First-principles data

LaSeCl (space group Pnma) was studied in MN12-SX, where its calculated band gap equals 2.20 eV.
RaPbCl6 (space group R-3) was studied in HSE06 hybrid DFT, where its mean electron mass equals 0.60 electron masses.
Within DFT (PBEsol), Sn<sub>2</sub>CdAs<sub>2</sub> (space group R-3m) is found to have a volume of 24.0 Å³ per atom.
Within HLE17, In<sub>2</sub>S<sub>2</sub>Te (space group R3m) (-2.25% strain along [0001], no Poisson relaxation) is found to have a density of states within about 0.2 eV of the Fermi level of 0.232 states/eV per atom.
CuPt<sub>4</sub>Co<sub>3</sub> (space group P4/mmm) was studied in DFT (PBEsol), where its density of states within about 0.2 eV of the Fermi level equals 0.961 states/eV per atom, its spin polarisation near the Fermi level equals -56.33 %, its shear modulus (Hill average) equals 111.5 GPa, its Young's modulus (Hill average) equals 290.2 GPa, its elastic constant C11 equals 447.4 GPa and its elastic constant C12 equals 115.5 GPa.
Within rVV10, MoZrTi<sub>2</sub>Se<sub>8</sub> (space group C2/m) is found to have an energy of formation of -0.93 eV per atom.
Within HSE06 hybrid DFT, In<sub>5</sub>C<sub>3</sub>N (space group P6<sub>3</sub>mc) ((10-10) plane strained biaxially by -0.75%) is found to have a calculated band gap of 0.00 eV.
Within HSE06+BSE, BiMgRbCl<sub>6</sub> (space group P312) (pressurized to 1.5 GPa) is found to have a median energy of the optical transitions of 7.651 eV.
Mo2SSe3 (space group Pm) (on the lattice of Hf2SSe3) was studied in DFT-LDA, where its density of states within about 0.2 eV of the Fermi level equals 0.732 states/eV per atom.
ZrHf<sub>3</sub>Sb<sub>2</sub>As<sub>2</sub> (space group P3m1) was studied in DFT (PBEsol), where its density of states within about 0.4 eV of the Fermi level equals 0.269 states/eV per atom.
A 2D form of Sn<sub>4</sub>Se<sub>3</sub>Te (under an in-plane biaxial strain of +1.5%) was studied in HSE12s, where its calculated band gap equals 1.54 eV.
AuK<sub>2</sub>Rb<sub>2</sub>Br<sub>2</sub>Cl (space group P2/m) was studied in DFT-LDA (remark: doubtful: it includes the strain energy of another functional's geometry), where its energy of formation equals -1.49 eV per atom.
Within HISS, Kr (space group Fm-3m) is found to have a calculated band gap of 9.28 eV. As measured, Kr (solid, Fm-3m) has a band gap of 11.7 eV.
Within BEEF-vdW, C<sub>6</sub>Br<sub>6</sub> (space group P2<sub>1</sub>/c) is found to have a calculated smallest direct gap of 2.595 eV.
LuYH<sub>2</sub>O<sub>2</sub>S<sub>2</sub> (space group Pm) ((001) plane strained biaxially by +2.4%) was studied in TASK (remark: doubtful), where its refractive index at 193 nm equals 2.454.
Within AM05, VNbTi<sub>2</sub>O<sub>8</sub>F<sub>2</sub> (space group Cm) (remark: doubtful: it includes the strain energy of another functional's geometry) is found to have an energy of formation of -2.87 eV per atom.
Within r2SCAN meta-GGA, Mo6Al7 (space group R-3m) (+2% uniaxial strain along [0001], other dimensions held) is found to have a calculated band gap of 0.00 eV.
Al<sub>3</sub>Co<sub>3</sub>WTa (space group Pmm2) was studied in r2SCAN meta-GGA (remark: doubtful), where its volume equals 13.6 Å³ per atom.
Ni<sub>7</sub>Co (space group Fm-3m) was studied in HSE06 hybrid DFT, where its density of states within about 0.2 eV of the Fermi level equals 0.444 states/eV per atom, its spin polarisation near the Fermi level equals -45.57 % and its largest spin moment on one atom equals 2.121 μB.
CaAuGa6 (space group P4/mmm) (-1.5% biaxial strain in the (001) plane) was studied in r2SCAN meta-GGA, where its lattice constant a equals 4.343 Å, its lattice constant c equals 8.234 Å, its density equals 7.006 g/cm³, its mean distance to the nearest neighbour equals 2.647 Å, its shortest distance from Ca to its first shell of neighbours equals 3.304 Å and its longest distance from Ca to its first shell of neighbours equals 3.413 Å.
PbScIO<sub>6</sub> (space group P312) was studied in HSE06 hybrid DFT, where its calculated smallest direct gap equals 3.326 eV and its median energy of the optical transitions equals 9.159 eV.
Within r2SCAN meta-GGA, MgTaCoAu (space group P4mm) is found to have a volume of 15.7 Å³ per atom.
epsilon-Ti2N (space group P42/mnm) was studied in MACE-MPA-0 (machine-learned potential), where its volume equals 12.3 Å³ per atom. In experiments on it, the volume is 12.37 Å³/atom (diffraction).
Within DFT (PBEsol), RbIBr<sub>2</sub> (space group R-3m) (ε_[0001] = -1.2%, uniaxial) is found to have a hole mass (harmonic mean over directions) of 1.846 m_e, an energy relative to the unstrained cell of 0.191 meV/atom and a uniaxial stress, positive in tension of -0.096 GPa.